Simulation summary

When KVCl6 in F-43m is calculated with B1WC, the calculated widest gap near the Fermi level is 1.827 eV and the calculated gap between filled and empty levels is 1.827 eV.
We ran DD-r²SCANH on a N dopant on an O site (site 2 of 4) in BaPbZr2O6 in Cm (1 out of 24) (remark: doubtful) and found that its calculated widest gap near the Fermi level is 2.651 eV.
We ran DD-RSH-CAM on a S dopant on an O site (site 1 of 3) in lanthanum disilicate (La2Si2O7) in C2/m (1 out of 21) and found that its calculated widest gap near the Fermi level is 7.205 eV and its calculated gap between filled and empty levels is 7.205 eV.
We ran HSE06 on K2CaSnO4 in P2/m and found that its calculated widest gap near the Fermi level is 3.703 eV and its calculated gap between filled and empty levels is 3.703 eV.
When Bi2InO4F in C2/m is calculated with HSE06, the calculated widest gap near the Fermi level is 3.462 eV and the calculated gap between filled and empty levels is 3.462 eV.
When a neutral Ge-on-Si antisite defect (site 3 of 8) in GeSi8C in Cm (cell size N_atoms = 60) is calculated with PBE0-1/3, the calculated widest gap near the Fermi level is 1.376 eV and the calculated gap between filled and empty levels is 1.376 eV.
When a Ba dopant on a Cs site in CsCaAt3 in P63/mmc (1 out of 6) is calculated with HSE06, the calculated widest gap near the Fermi level is 3.046 eV and the largest spin moment on one atom is 0.022 μB.
When a P dopant on a Te site (site 1 of 2) in ordered BeSe0.25Te0.75 in P-4m2 (1 out of 24) is calculated with LDA, the calculated widest gap near the Fermi level is 1.743 eV and the calculated gap between filled and empty levels is 0.000 eV.
We ran GW (G0W0 from PBEsol) on β-indium monoselenide in P63/mmc and found that its calculated widest gap near the Fermi level is 1.025 eV and its calculated gap between filled and empty levels is 1.025 eV. When it is measured, the band gap is 1.34 eV (as the energy of the lowest free exciton, at 17 K, by optical absorption, on a single crystal).
When a neutral S-on-Se antisite (site 1 of 3) in Cd2Hg2SSe3 in P3m1 (32-atom cell) is calculated with HSE06, the calculated widest gap near the Fermi level is 0.588 eV and the calculated gap between filled and empty levels is 0.588 eV.
We ran PBEsol on Ti substituting for W in 2H-WTe2 in P63/mmc (5.56% Ti) (remark: doubtful: the moment doesn't fit the electron count, so bands are partly filled on this k-mesh) and found that its calculated widest gap near the Fermi level is 0.674 eV and its calculated gap between filled and empty levels is 0.000 eV. As measured, WTe2 (1T' monolayer, Pmn21) has a band gap of 0.06 eV (monolayer, film, ARPES).
When CsBeBr3 in R3m is calculated with RS-DDH, the calculated widest gap near the Fermi level is 7.100 eV and the calculated gap between filled and empty levels is 7.100 eV.
When MnB2TiO6 in R-3 is calculated with HSE06, the calculated widest gap near the Fermi level is 3.089 eV, the calculated gap between filled and empty levels is 3.089 eV and the largest spin moment on one atom is 4.475 μB.
We ran HISS on a neutral Se-on-Ga antisite defect (site 6 of 7) in Ga7AlTe4Se4 in P3m1 (cell size N_atoms = 48) and found that its calculated widest gap near the Fermi level is 0.571 eV, its calculated gap between filled and empty levels is 0.571 eV, its net spin moment of the cell is 1 μB and its largest spin moment on one atom is 0.200 μB.
When a Ta dopant on a Hf site in tetragonal perovskite strontium hafnate (12.5% Ta doping) is calculated with HSE06, the calculated widest gap near the Fermi level is 4.981 eV and the calculated gap between filled and empty levels is 0.000 eV. When undoped SrHfO3 (cubic perovskite, Pm-3m) is measured, the band gap is 6.1 eV.
When a Ga dopant on an In site (site 5 of 6) in In6Al2P5Sb3 in Pm (1 out of 12) is calculated with PBEsol0, the calculated widest gap near the Fermi level is 0.860 eV and the calculated gap between filled and empty levels is 0.860 eV.
We ran HSE06 on a neutral missing Zr atom in ZrNbO4 in C2/m (cell size N_atoms = 36) and found that its calculated widest gap near the Fermi level is 3.163 eV and its calculated gap between filled and empty levels is 1.559 eV.
We ran r²SCAN+D4 on a neutral S-on-Se antisite defect in SrCaSSe in R3m (cell size N_atoms = 28) and found that its calculated widest gap near the Fermi level is 2.663 eV and its calculated gap between filled and empty levels is 2.663 eV.
When a Si dopant on a Sn site (3-fold site) in tritin tetroxide (Sn3O4) in P21/c (1 out of 12) is calculated with optB88-vdW, the calculated widest gap near the Fermi level is 1.270 eV and the calculated gap between filled and empty levels is 1.270 eV. In the lab, Sn3O4 (P21/c) shows a band gap of 2.46 eV (powder, nanostructure, UV-vis diffuse reflectance).
When an As dopant on a Te site in MgCd2HgTe4 in I-4 (1 out of 16) is calculated with MS-B86bl, the calculated widest gap near the Fermi level is 0.828 eV and the calculated gap between filled and empty levels is 0.000 eV.
When As substituting for O (next to 1 Ga and 1 Ta) in Ba4GaTaO8 in Cmmm (1 in 24) is calculated with HSE06 (remark: doubtful: the cell isn't fully relaxed), the calculated widest gap near the Fermi level is 1.822 eV, the calculated gap between filled and empty levels is 1.553 eV, the net spin moment of the cell is 1 μB and the largest spin moment on one atom is 0.379 μB.
We ran r²SCAN+D3(BJ) on In6PAs5 in R3 and found that its calculated widest gap near the Fermi level is 0.365 eV and its calculated gap between filled and empty levels is 0.365 eV.
When In substituting for Si in La3CuSiS7 in P63 (1 in 4) is calculated with r2SCAN, the calculated widest gap near the Fermi level is 2.115 eV and the calculated gap between filled and empty levels is 0.000 eV.
When Hf2Sn2Ge4SO15 in Cm (close pair) is calculated with HSE06 (remark: doubtful: the cells may differ in a second way, such as a distortion that only some of them made, so their differences needn't come from the stated change), the calculated widest gap near the Fermi level is 2.399 eV and the calculated gap between filled and empty levels is 2.399 eV.